Within hybrid DFT (HSE06), MgGeSb₂O₈ [C2/m] (remark: doubtful: two programs disagree under PBEsol) is found to have a computed band gap of 2.7 eV.

V4SnC2Se [P-6m2] was studied in PET-MAD-S 1.6 (machine-learned potential) (remark: without LO-TO splitting), where its top zone-centre optical mode equals 630 cm-1.

Within MACE-MPA-0+D3(BJ) (machine-learned potential), SnTi₃O₈ [Immm] (remark: doubtful: the cell and its end members may not have kept one structure) is found to have an excess enthalpy over a mechanical mixture of P42/mnm SnO₂ and P42/mnm TiO₂ of 24.83 meV/atom.

CdZn₂C₃N₆ [C2/m] was studied in RPA@r2SCAN, where its formation energy from the elements equals 0.0 eV per atom.

Within hybrid DFT (HSE06), CoGe2 [Fm-3m] is found to have a cell volume per atom of 14 A^3/atom.

Within r2SCAN+SOC, TaNbSi2As2 [P4mm] is found to have a formation energy from the elements of -0.6 eV per atom.

Pt₂Ta₂HfS₁₀ [C2/m] was studied in DFT (r2SCAN), where its N(E) within ~0.4 eV of EF equals 0.291 states/eV per atom.

Within hybrid DFT (HSE06), CaTeO₄ [P2/c] is found to have a lowest optical-branch frequency at the BZ center (negative for an imaginary mode) of 100.2 cm-1.

Within hybrid DFT (HSE06), AgCuB₂S₄ [I-4] is found to have a computed band gap of 3.0 eV.

Bi₂Ca₂Ba [P-3m1] was studied in PBEsol+D3(BJ), where its hole effective mass (harmonic mean over directions) equals 0.334 m₀, its shear modulus (VRH average) equals 16.64 GPa, its modulus of elasticity (Hill average) equals 42.60 GPa, its elastic modulus C11 equals 56.37 GPa, its elastic modulus C12 equals 25.97 GPa and its elastic modulus C13 equals 24.93 GPa.

In₄GeS₃ [I4/mmm] (+2% [100] uniaxial strain, lateral dimensions fixed) was studied in PET-OMat-S (machine-learned potential) (remark: without LO-TO splitting), where its top zone-centre optical mode equals 193 cm-1.

Within DFT-PBEsol, CuCNS [P63mc] (+1% biaxial strain in the (10-10) plane) is found to have a computed band gap of 1.8 eV. Measurements on unstrained CuCNS (P63mc) find a band gap of 3.6 eV.